formula & space group & system & theory & remark & result & experiment \\
\hline
quartz (silicon dioxide) & #154 & - & GLLB-SC & doubtful & hole conductivity effective mass (directional harmonic mean) 4.015 m_e & - \\
GeSb2Se2Te2 & - & sheet & hybrid DFT (HSE06) & doubtful & IP 5.47 eV & - \\
Cs$_{2}$FBr & #225 & - & DFT (PBEsol) & doubtful: the cell is unstable against strain in DFT & elastic constant C$_{11}$ 38.51 GPa; elastic constant C$_{12}$ 8.98 GPa; elastic constant C$_{44}$ -8.10 GPa & - \\
AlGaAsP & #25 & under biaxial strain of -2.4% in the (010) plane & DFT (PBE) & - & hole conductivity effective mass (directional harmonic mean) 0.224 m_e; total energy per atom referenced to zero strain 13.05 meV/atom; average in-plane stress (tensile positive) -3.949 GPa & - \\
W$_{4}$Se$_{5}$Te$_{3}$ & #156 & under biaxial strain of +1.5% in the (0001) plane & PET-MAD-S 1.6+D3(BJ) (machine-learned potential) & - & total energy per atom referenced to zero strain 5.403 meV/atom; average in-plane stress (tensile positive) 2.512 GPa & - \\
TiHI & #194 & - & DFT (r2SCAN) & doubtful: it includes the strain energy of another functional's geometry & E$_{form}$ -0.22 eV atom⁻¹ & - \\
Ca5Fe4NO13 & Pm & - & PBE+U & - & lattice parameter a 8.860 angstrom; unit-cell parameter b 3.538 angstrom; unit-cell parameter c 9.150 angstrom; cell angle beta (conventional cell) 91.10 deg & - \\
Sc$_{5}$BN$_{6}$ & #156 & - & DFT (r2SCAN) & doubtful & hole conductivity effective mass (directional harmonic mean) 3.099 m_e & - \\
Hg3Zn5S8 & P3m1 & +2% biaxial strain in the (0001) plane & DFT (PBE) & - & computed energy gap 0.53 eV & - \\
Fe$_{2}$Pd$_{3}$ & #139 & cell parameters taken from Fe$_{2}$Co$_{3}$ & DFT (PBE) & - & magnetic moment per atom 1.34 μB/atom & - \\
GeGa$_{2}$Te$_{4}$ & - & two-dimensional structure & DFT (PBE) & - & DOS within ~0.2 eV of E$_{F}$ 0.292 states/eV per atom & - \\
BaFe$_{4}$Cu$_{5}$Sn$_{4}$ & #140 & - & DFT (PBE) & - & average volume per atom 17.2 Å^3/atom & - \\
zirconium mononitride & #216 & - & SevenNet-0 (machine-learned potential) & - & average volume per atom 15.5 Å^3/atom & ZrN (Fm-3m): volume = 11.99 Å³/atom (diffraction) \\
NbSe$_{2}$F & #38 & - & vdW-DF-cx & - & average volume per atom 26.9 Å^3/atom & - \\
LaPt$_{5}$ & #191 & -0.8% [1$\bar{1}$00] uniaxial strain & PET-OMAD-S (machine-learned potential) & - & average volume per atom 18.4 Å^3/atom & unstrained LaPt5 (P6/mmm): volume = 18.42 Å³/atom (diffraction) \\
TiTaN & #65 & - & DFT (PBE) & - & first-shell Ta bond distance (max.) 2.169 angstrom & - \\
Al$_{4}$P$_{3}$As & #38 & - & DFT (r2SCAN) & - & E$_{form}$ -0.71 eV atom⁻¹ & - \\
Lu$_{2}$TaNbO$_{8}$ & #3 & (010) biaxial strain, ε$_{∥}$ = +2.4%, ε$_{⊥}$ = 0 & DFT (PBE) & doubtful & effective mass of electrons 2.62 m_e & - \\
Ba$_{3}$Gd$_{2}$WO$_{9}$ & #71 & - & PBE+U & - & E$_{form}$ -3.23 eV atom⁻¹ & - \\
LiInO2 & I41/amd & +2.4% biaxial strain in the (001) plane & WC & - & computed energy gap 1.77 eV & unstrained LiInO2 (tetragonal, I41/amd): band gap = 4.0 eV (powder, UV-vis diffuse reflectance) \\
CSi$_{5}$ & #44 & - & PET-OMAD-S (machine-learned potential) & - & average volume per atom 16.2 Å^3/atom & - \\
Fe2PtPd & Pmmm & - & SevenNet-l3i5 (machine-learned potential) & doubtful: it relaxed to a cell whose proportions differ from the given one's by over 8% & E$_{form}$ -0.18 eV atom⁻¹ & - \\
manganese phosphorus trisulfide & - & two-dimensional structure, cell parameters taken from MnPSe$_{3}$ & rSCAN & - & magnetic moment per atom 1.00 μB/atom & - \\
Si$_{2}$CGe & #160 & under biaxial strain of +1% in the (0001) plane & DFT (PBE) & - & average volume per atom 15.6 Å^3/atom & - \\